Calculated properties

1. MgSc2Pd3 [P4/mmm], neutral Pd vacancy (next to 6 Pd and 8 Sc), 24-atom cell, from the pure elements: GGA-PBEsol E_f 2.20 eV
2. TlCr5S8 [C2/m], neutral S vacancy (site 2 of 4), 28-atom cell: r2SCAN+rVV10 (remark: not the ground state) net magnetic moment of the simulation cell (spin only) 32 μB, maximum local spin moment 3.312 μB
3. HfNb2Sn [P2_1/m], (100) surface plane, 4.2 Å film: r²SCAN E_surf 1.97 J m-2
4. Cu8Pt3 [C2/m], Co_Pt center (next to 11 Cu and 1 Pt), 1 in 9: r2SCAN+rVV10 density of states N(E) averaged over approximately EF ± 0.4 eV 0.343 states/eV per atom, spin polarisation near the Fermi level -6.65 %, net magnetic moment of the simulation cell (spin only) 1.938 μB, maximum local spin moment 1.957 μB
5. N5TaW4 [P-6m2]: r2SCAN+SOC (remark: doubtful: the cell's symmetry or starting geometry may have kept it from a lower structure) density of states N(E) averaged over approximately EF ± 0.4 eV 0.451 states/eV per atom
6. AgAuHf [P4/mmm], (110) surface plane, 7.5 Å film: SOGGA WF 4.39 eV
7. Pb3SnSe4 [Cmmm], Bi substituting for Pb (site 2 of 2), 8.33% Bi: r²SCAN lattice parameter along the a axis 8.762 angstrom, b lattice parameter 12.27 angstrom, cell length c 4.298 angstrom, mean dopant–neighbour distance over the 6 closest atoms 2.993 angstrom, relative change in volume per atom -0.248 %
8. O4PuSr [R-3m], (11-20) surface plane, 5.8 Å film: LDA+U maximum local spin moment 2.816 μB
9. LaYSbTe [R3m], Bi substituting for Sb, 1 in 7: DFT-LDA (remark: doubtful: it includes the strain energy of another functional's geometry) substitution energy E_sub 0.47 eV
10. CdHg4S2Se3 [I-4m2], (100) surface plane, 4.3 Å film: HSE theoretical bandgap energy 2.03 eV
11. ordered Mg0.5Zn0.5O [Pna2_1], (100) surface plane, 8.5 Å film: HSE theoretical minimum direct band gap 3.654 eV; vs measured: Mg0.5Zn0.5O (alloy, P63mc): band gap 4.5 eV (film)
12. Cu3Au-type Pt3Ti, Y_Pt center, 1 in 24: r²SCAN lattice parameter along the a axis 3.950 angstrom, mean dopant–neighbour distance over the 12 closest atoms 2.870 angstrom, relative change in volume per atom 2.245 %
13. AuNi3O [Pm-3m], N_O center, 1 in 7: HISS density of states N(E) averaged over approximately EF ± 0.4 eV 0.365 states/eV per atom
14. CaTiF6 (calcium fluorotitanate) [C2/m], Y_Ca center, 1 in 4: r²SCAN substitution energy E_sub -0.62 eV
15. CoNiW [C2]: SevenNet-l3i5 (machine-learned potential) mean atomic volume 12.3 Å3/atom
16. AlC3Ti5V [R3m], Al_V[0] center, 40-atom cell: r²SCAN (remark: doubtful) net magnetic moment of the simulation cell (spin only) 1.929 μB, maximum local spin moment 0.918 μB